Simulation summary

Calculations on a sheet of 3R-MoS2 [R3m] (2 layers) with DFT-LDA (remark: doubtful) yield a CBM effective mass of 0.75 m0. Calculations on a (100) slab of BaCaZr₂O₆ [Imm2] (5.9 Å thick) with MACE-MPA-0 (machine-learned potential) (remark: doubtful: the cells may differ in a second way, such as a distortion that only some of them made, so their differences needn't come from the stated change) yield a surface energy per unit area of 0.83 J/m². With LAK, we obtain for the (100) surface of Al3As2Bi [I-4m2] (10.4 Å film) an electron affinity (EA) of 4.21 eV. Calculations on a (110) slab of NiCuAl [I4mm] (8.2 Å thick) with r2SCAN meta-GGA yield a work function Φ of 4.90 eV. Calculations on a sheet of WMoO4 [Cm] (2 layers) with PET-MAD-S 1.6+D3(BJ) (machine-learned potential) yield a cleaving energy of 0.44 J/m². Calculations on a free-standing 2D crystal of Sn₂GeZnO₄ [Pm] (1 monolayer) with r2SCAN+rVV10 (remark: doubtful) yield an electron affinity (EA) of 2.41 eV. Calculations on the (100) surface of Ga2AlNAs2 [I-4m2] (7.5 Å film) with DFT (PBEsol) yield a work function Φ of 4.76 eV. With PBE+D3(BJ), we obtain for neutral Cu in an interstitial position (Cuᵢ) in TiSn₃Se₈ [P3̄m1] (36-atom cell, μi = μi(pure element)) a defect formation enthalpy ΔHf of 0.46 eV. With DFT (PBE), we obtain for a vanadium substitutional on Cr in Mo₃CrN₄ [P3̄m1] (1 out of 4) (remark: doubtful) a ΔE_sub of -1.32 eV. With r2SCAN meta-GGA, we obtain for the (010) surface of Pb3SSe2 [Immm] (9.1 Å film) a surface energy per unit area of 0.28 J/m². With DFT (PBEsol), we obtain for a Sn substitutional on In (SnIn) (site 3 of 3) in a sheet of In₃GaSe₄ (x_Sn = 16.7%) a work function Φ of 4.25 eV. Calculations on Y4P2S3 [P-43m] with HSE06 hybrid DFT yield a calculated bandgap energy of 0.90 eV. With DFT (PBEsol), we obtain for a slab model of the (112̄0) surface of TlPb (roughly 10 Å in thickness, corresponding to a {110} face of the cubic parent) a D(E) averaged from about 0.2 eV below to about 0.2 eV above EF of 0.414 states/eV per atom. Calculations on Sc₂AlGaO₆ [R3] with DFT-LDA yield an average volume per atom of 9.9 Å3/atom. With DFT (PBE), we obtain for a (010) slab of WMo [Cmmm] (6.7 Å thick) a ⟨dNN⟩ of 2.689 Å, a geometric slab thickness excluding atomic radii of 4.348 Å and a minimum interatomic distance of 2.686 Å. With DFT (PBE), we obtain for a (112̄0) slab of NiAs-type VP (11.0 Å thick) a ⟨dNN⟩ of 2.344 Å, a geometric slab thickness excluding atomic radii of 9.617 Å and a minimum interatomic distance of 2.260 Å. With SevenNet-0 (machine-learned potential), we obtain for KNaSbNbO6 [F-43m] a Debye temperature derived from elastic moduli of 643.7 K. With r2SCAN+rVV10, we obtain for a Ga substitutional on Ge (GaGe) in SiGeO₄ [Pnc2] (1 out of 4) (remark: doubtful: it includes the strain energy of another functional's geometry) a ΔE_sub of 1.33 eV. Calculations on an As substitutional on S (AsS) (site 1 of 5) in Hf₃S₅Se [P3m1] (1 out of 20) with r2SCAN+D3(BJ) (remark: doubtful) yield a calculated width of the largest electronic gap close to EF of 0.471 eV. Measurements on undoped Hf3S5Se (alloy, P-3m1) find a band gap of 1.73 eV (300 K, optical absorption edge). With vdW-DF-cx, we obtain for TaNb₃N₄O₄ [Cm] a mixing energy relative to TaNO and NbNO in the C2/m structure of 4.401 meV per atom. With LDA (VWN), we obtain for a free-standing 2D crystal of 2H-SnS₂ (1 monolayer) a calculated bandgap energy of 1.39 eV. Experimentally, SnS2 (P-3m1) has a band gap of 2.27 eV (monolayer). Calculations on a neutral Al vacancy (VAl) (5-fold site) in AlBN₂ [Cm] (-0.5% biaxial strain in the (001) plane of the ordered structure, 32-atom supercell) with rSCAN yield a net spin magnetisation per cell of 1 μB and a maximum site-projected spin moment of 0.467 μB. With DFT (PBEsol), we obtain for a neutral N self-interstitial (Nᵢ) in Ga₅ScN₆ [R3] (24-atom cell, μi = μi(pure element)) a defect formation enthalpy ΔHf of 3.21 eV. With DFT (PBEsol), we obtain for LiMgPtSn [F4̄3m] a unit-cell parameter a of 6.415 Å, a mass density of 8.679 g cm⁻³, a ⟨dNN⟩ of 2.778 Å and a minimum interatomic distance of 2.778 Å. As measured, it has a = 6.368 Å (powder X-ray diffraction). With AM05, we obtain for neutral antisite Ga on the Al sublattice (GaAl) in MgGaAlSe₄ [I4̄] (35-atom cell, μi = μi(pure element)) (remark: doubtful: it includes the strain energy of another functional's geometry) a defect formation enthalpy ΔHf of 0.55 eV. Calculations on Fe₂CoNi [Pmmm] with EAM (force field) yield a compression modulus of 141 GPa. Calculations on MoSeS [C2/m] with optB86b-vdW yield a hole conductivity effective mass (directional harmonic mean) of 0.826 m0. With PBE+D3, we obtain for a (001) slab of beta-BeO (9.4 Å thick) an electron affinity (EA) of 1.51 eV. In experiments on BeO (P63mc), the electron affinity is 1.5 eV. Calculations on the (11-20) surface of Si3GeSn2 [P3m1] (6.3 Å film, hydrogen-capped) with HSE06 hybrid DFT yield a calculated bandgap energy of 2.13 eV. Calculations on Bi substituting for Ir (site 2 of 2) in RhIr3O8 [Cmmm] (1 in 6) with DFT (PBE) yield a D(E) averaged from about 0.4 eV below to about 0.4 eV above EF of 0.499 states/eV per atom. With DFT (PBEsol), we obtain for the (110) surface of Na2BrCl [P4/mmm] (14.4 Å film) an electron affinity (EA) of 1.96 eV. Calculations on hcp Co [P6₃/mmc] with MEAM (force field) yield an average volume per atom of 11.1 Å3/atom. As measured, Co (P63/mmc) has a volume of 11.07 Å³/atom (diffraction).